{"compound": "ZnSeO3", "space_group": "#61", "method": "HSE06+D3", "calculated band gap [eV]": 5.87}
{"compound": "tetragonal LiLuF4", "method": "r2SCAN0", "calculated band gap [eV]": 11.39, "observed": "band gap = 10.4 eV (scheelite, single crystal)"}
{"compound": "LiH", "space_group": "#225", "method": "vdW-DF3-opt2", "calculated band gap [eV]": 3.07}
{"compound": "monoclinic KClO3", "method": "HSE06", "calculated band gap [eV]": 7.35, "observed": "band gap = 8.0 eV (reflection and photoemission yield spectra)"}
{"compound": "KInS2", "space_group": "C2/c", "system": "on the r2SCAN+rVV10 structure", "method": "B3LYP", "calculated band gap [eV]": 3.52}
{"compound": "Cs2ZnGe3Te8", "space_group": "#19", "system": "geometry: r2SCAN-rVV10", "method": "PBE0", "calculated band gap [eV]": 1.78, "observed": "band gap = 1.07 eV (orthorhombic)"}
{"compound": "rhombohedral perovskite CsGeBr3", "system": "geometry: r2SCAN-rVV10", "method": "G0W0@r2SCAN, plus r2SCAN's shift by spin-orbit coupling", "calculated band gap [eV]": 2.15}
{"compound": "Sr2CdGe2OS6", "space_group": "#113", "system": "using the r²SCAN-relaxed structure", "method": "PBE0", "calculated band gap [eV]": 4.28, "observed": "band gap = 2.95 eV (tetragonal)"}